Calculated properties

PBE run on ordered Ga0.75Al0.25N (#6), carbon on the nitrogen site (site 1 of 4), dopant: C, 6.25% finished: lattice constant a = 5.216 Å, lattice constant b = 3.202 Å, lattice constant c = 5.549 Å, mean distance from the doped site to its 4 nearest neighbours = 1.975 Å, change in volume per atom = 0.929 %
PBE run on Br2 Ca1 Cl2 Sr1 (#160) (remark: doubtful: the cell and its end members may not have kept one structure) finished: energy of mixing from SrCaCl4 and SrCaBr4 in the R-3m structure = 15.47 meV/atom
PET-OMAD-S (machine-learned potential) run on lithium vanadium oxyfluoride (Li2VO2F) (#12), (100) surface, t_film = 8.8 Å finished: surface energy = 1.88 J/m2
SCAN run on ordered GaTe0.5Se0.5 (#160) finished: calculated smallest direct gap = 0.523 eV [measured: GaTe0.5Se0.5 (alloy, monoclinic, C2/m): band gap = 1.8 eV (nanostructure, photoluminescence)]
PBE run on ZrTiSi4 (Amm2), Hf substituting for Ti, 1 in 5 (remark: doubtful: it includes the strain energy of another functional's geometry) finished: substitution energy = 0.05 eV
r2SCAN0 run on As2 In6 P3 Sb1 (#157) finished: calculated widest gap near the Fermi level = 1.716 eV, calculated gap between filled and empty levels = 1.716 eV
PW91 run on C5 Hf1 Mo2 Nb2 (#44) finished: calculated band gap = 0.00 eV
PBEsol run on ZrTi2NbN4 (R3m) finished: elastic constant C33 = 478.3 GPa, elastic constant C44 = 218.3 GPa, Poisson's ratio (Hill average) = 0.257, longitudinal speed of sound in a polycrystal = 8.778 km/s, transverse speed of sound in a polycrystal = 5.021 km/s, elastic Debye temperature = 765.4 K
PET-MAD-S 1.6 (machine-learned potential) run on C2 Hf1 Nb1(11-20) (#187), t_film = 6.4 Å finished: surface energy = 3.54 J/m2
PW91 run on InLiO (P4/mmm) finished: density of states within about 0.4 eV of the Fermi level = 0.154 states/eV per atom
PBE run on Ag1 Al3, film, in (100) orientation,, thickness ≈ 10 Å, indexed as {111} in the underlying cubic cell, Mg substituted for the outermost Al finished: mean distance to the nearest neighbour = 2.788 Å, height between the outermost atoms = 7.556 Å, distance from a replaced site to the nearest atom of the rest of the film = 2.793 Å
PBEsol run on ordered Ge0.5Si0.5O2(110) (#20), t_film = 10.0 Å finished: mean distance to the nearest neighbour = 1.673 Å, distance between the film's outermost nuclei = 6.592 Å, shortest distance between two atoms = 1.631 Å
r²SCAN run on C1 Ge3 (#187), neutral germanium vacancy defect (site 3 of 3), supercell of 32 atoms finished: mean outward shift of the defect site's first shell of neighbours = -0.443 Å, largest shift of a host atom = 0.467 Å
SCAN run on metallic silver (Ag), film, in (0001) orientation,, ~7 Å thick, outermost Ag replaced by Au finished: work function = 5.16 eV
RPBE run on CdSnAs2 (R-3m) finished: density of states within about 0.2 eV of the Fermi level = 0.545 states/eV per atom, mean Fermi velocity = 7.725 10⁵ m/s
PBE run on ordered Cd0.5Zn0.5O (#156), nitrogen on the oxygen site (next to 1 Cd and 3 Zn), dopant: N, 25% (remark: doubtful: the moment doesn't fit the electron count, so bands are partly filled on this k-mesh) finished: net spin moment of the cell = 0.550 μB, largest spin moment on one atom = 0.334 μB
PBE run on C3 Si13 (#6), neutral silicon vacancy defect (site 4 of 13), supercell of 32 atoms finished: density of states within about 0.4 eV of the Fermi level = 0.170 states/eV per atom
PBE0@PBE run on ordered Sn0.5Si0.5C(11-20) (#186), t_film = 5.0 Å (remark: doubtful: the step to a band edge, which was taken from another method's bands, may not hold here) finished: calculated band gap = 1.33 eV
optB88-vdW run on Al4 Mo1 Ti1 (#12) (remark: doubtful: it includes the strain energy of another functional's geometry) finished: formation energy = -0.32 eV/atom
PBE run on HfBiZn (P4/mmm), (110) surface, 6.8 Å film (remark: doubtful: the cells may differ in a second way, such as a distortion that only some of them made, so their differences needn't come from the stated change) finished: work function = 4.14 eV
SCAN run on yttrium oxide chloride (YOCl) (#129), (101) surface, t_film = 6.6 Å finished: electron affinity = 1.71 eV
r²SCAN run on Cd3HgS4 (Amm2) finished: lattice constant a = 4.174 Å, lattice constant b = 8.339 Å, lattice constant c = 11.78 Å
PBE0@PBE run on S1 Se2 Te1 Zn4 (#156) finished: calculated band gap = 1.90 eV
vdW-DF-cx run on Hf5 Zr1(11-20) (#187), t_film = 9.5 Å finished: calculated band gap = 0.00 eV
r²SCAN run on Hf1 N3 Ti2 (#164) finished: lattice constant a = 3.085 Å, lattice constant c = 7.459 Å
PBEsol run on tungsten monophosphide (WP) (#109), selenium on the phosphorus site, 1 of 18 replaced finished: lattice constant a = 3.217 Å, lattice constant c = 11.15 Å, mean distance from the doped site to its 6 nearest neighbours = 2.529 Å, change in volume per atom = 0.812 %
revPBE run on layered LiMoO2 (R-3m), (11-20) surface, 5.5 Å film (remark: doubtful: it includes the strain energy of another functional's geometry) finished: surface energy = 1.18 J/m2
r²SCAN run on rock-salt columbium carbide (#225), neutral carbon vacancy defect, C-rich limit, 54-atom supercell (remark: doubtful) finished: formation energy = 0.21 eV
PBEsol run on Y2Se2HI (Pmm2), As substituting for Se (10-fold site), 1 in 8 finished: lattice constant a = 3.788 Å, lattice constant b = 3.896 Å, lattice constant c = 9.331 Å, mean distance from the doped site to its 10 nearest neighbours = 2.945 Å, change in volume per atom = -1.349 %
PBEsol run on baddeleyite titanium(IV) oxide(001), t_film = 7.4 Å finished: electron affinity = 4.82 eV [measured: TiO2 (phase not stated): electron affinity = 4.2 eV (approximate, solar cell photoanode)]
PBEsol run on Co1 Ni1 Si4(001) (#12), t_film = 6.4 Å finished: surface energy = 2.02 J/m2
PBEsol run on cubic aluminium arsenide, neutral aluminum interstitial, supercell of 54 atoms finished: largest shift of a host atom = 0.133 Å